Computed values

Compound & Symmetry & System & Theory & Remark & Result & experiment \\
\hline
Hf$_{2}$Ta$_{3}$O$_{10}$ & No. 12 & - & GGA-PBE & doubtful: it includes the strain energy of another functional's geometry & E$_{f}$ -2.72 eV/atom & - \\
GeHfO$_{4}$ & No. 187 & - & HSE06@PBE & - & theoretical energy gap 6.04 eV & - \\
CdMgSSe & No. 156 & - & PW91 & - & theoretical energy gap 1.36 eV & - \\
Gd$_{2}$CoAl$_{3}$ & No. 194 & - & PBE+U & - & unit cell dimension a 5.569 Å; lattice parameter c 8.578 Å & - \\
V2MnRu & P4/mmm & - & GGA-PBEsol & - & E$_{f}$ -0.30 eV/atom & - \\
CdSeMoO6 & - & sheet, -1.5% biaxial strain in its plane & LDA & - & ionization energy 8.75 eV & - \\
MoReS$_{4}$ & - & sheet & r2SCAN+rVV10 & - & theoretical energy gap 0.00 eV & - \\
Pb$_{4}$SnS$_{4}$Te & No. 160 & - & GGA-PBEsol & - & V/N 26.7 Å^3/atom & - \\
ZnFeC$_{2}$O$_{6}$ & No. 148 & - & r2SCAN+rVV10 & - & magnetic moment 0.40 μB per atom & - \\
S$_3$SeVW & P3m1, No. 156 & uniaxial strain ∥ [11$\bar{2}$0]: +1% & PBE+D3(BJ) & - & unit cell dimension a 3.180 Å; lattice parameter c 12.09 Å; D$_{calc}$ 6.394 g/cc; average nearest-neighbor distance 2.391 Å; shortest bond length from S to its first coordination sphere 2.322 Å; d$_{max}$ from S to its first coordination shell 2.418 Å & - \\
C15 HfNi2 & Fd-3m & - & GGA-PBE & without LO-TO splitting & ω$_{max}$(Γ) 342 1/cm & - \\
GaAl$_{5}$P$_{3}$As$_{3}$ & No. 156 & at a pressure of 4 GPa & r2SCANh & - & theoretical energy gap 2.06 eV & - \\
CsCl-type caesium bromide & No. 221 & - & HSE & - & theoretical energy gap 5.43 eV & band gap = 7.18 eV \\
titanium orthosilicate & No. 65 & (001) in-plane biaxial strain of +1% & LDA & - & theoretical direct band gap 1.033 eV & - \\
La$_{3}$Pb & No. 221 & - & r²SCAN & - & D$_{calc}$ 7.908 g/cc; average nearest-neighbor distance 3.591 Å; unit cell dimension a 5.079 Å; ⟨d⟩ from the Pb site to its 12 NNs 3.591 Å & - \\
CsNbSe3 & Pm-3m & - & vdW-DF-cx & - & bulk modulus B$_{0}$ 68 GPa & - \\
SrTl & Pm-3m & - & PW91 & without LO-TO splitting & ω$_{max}$(Γ) 86 1/cm & - \\
HfWO$_{5}$ & No. 25 & (001) in-plane biaxial strain of -1% & r²SCAN & - & total energy per atom referenced to zero strain 4.579 meV atom⁻¹; average in-plane stress (σ$_{xx}$ + σ$_{yy}$)/2 (tensile > 0) -4.923 GPa & - \\
barium aluminum niobate & No. 123 & - & GGA-PBE & - & elastic constant C$_{33}$ 204.0 GPa; elastic constant C$_{44}$ 117.4 GPa & - \\
zirconium oxide & No. 60 & - & r²SCAN & - & D$_{calc}$ 5.474 g/cc; average nearest-neighbor distance 2.046 Å; unit cell dimension a 4.999 Å; cell parameter along the b axis 5.718 Å; lattice parameter c 5.231 Å; ⟨d⟩ from the Zr site to its 6 NNs 2.115 Å & ZrO2 (phase not stated): density = 5.68 g/cm³ (powder, 298 K) \\
C36 NbCo$_{2}$ & No. 194 & at a pressure of 5 GPa & r²SCAN & - & density of states within about 0.4 eV of the Fermi energy 1.384 states/eV per atom & - \\
AlB$_{3}$As$_{4}$ & No. 44 & - & PBE+D3(BJ) & - & V/N 19.0 Å^3/atom & - \\
cubic lanthanum aluminum oxide & No. 221 & (001) in-plane biaxial strain of -0.5% & PBE+D3(BJ) & - & V/N 10.8 Å^3/atom & unstrained LaAlO3 (Pm-3m): volume = 11.08 Å³/atom (diffraction) \\
zinc-blende indium monoarsenide & No. 216 & (001) plane strained biaxially by -2.4%, remaining dimensions unchanged & GGA-PBE & - & total energy per atom referenced to zero strain 12.20 meV atom⁻¹; average in-plane stress (σ$_{xx}$ + σ$_{yy}$)/2 (tensile > 0) -2.901 GPa & - \\
In5GaAs6 & P-4m2 & - & PBEsol0 & - & theoretical direct band gap 1.050 eV & - \\
forsterite (dimagnesium silicate) & - & at a pressure of 7.5 GPa & MACE-MPA-0 (machine-learned potential) & - & V/N 10.1 Å^3/atom & Mg2SiO4 (Pnma) at ambient pressure: volume = 10.33 Å³/atom (298 K, diffraction) \\
Mo3ReS8 & P-6m2, #187 & - & PBE+D3(BJ) & - & unit cell dimension a 3.147 Å; lattice parameter c 24.02 Å; D$_{calc}$ 5.888 g/cc; average nearest-neighbor distance 2.398 Å; shortest bond length from S to its first coordination sphere 2.395 Å; d$_{max}$ from S to its first coordination shell 2.401 Å & - \\
Sb$_{2}$Se$_{2}$Te & - & sheet, in-plane ε$_{xx}$ = ε$_{yy}$ = +1.5% & GGA-PBE & - & lowest optical-branch frequency at the BZ center (negative for an imaginary mode) 42.23 1/cm & - \\
In5AlAs4P2 & Pmm2 & - & HSE & - & theoretical energy gap 0.99 eV & - \\
potassium trifluoromagnesate fluoroperovskite & - & (110) in-plane biaxial strain of -0.5% & SevenNet-l3i5+D3(BJ) (machine-learned potential) & - & V/N 12.9 Å^3/atom & unstrained KMgF3 (Pm-3m): volume = 12.67 Å³/atom (diffraction) \\
Pb$_{2}$SnSe$_{4}$ & No. 40 & - & PBE0@PBE & - & theoretical energy gap 2.60 eV & - \\
PtNiSi & No. 216 & - & LDA & - & E$_{f}$ -0.23 eV/atom & - \\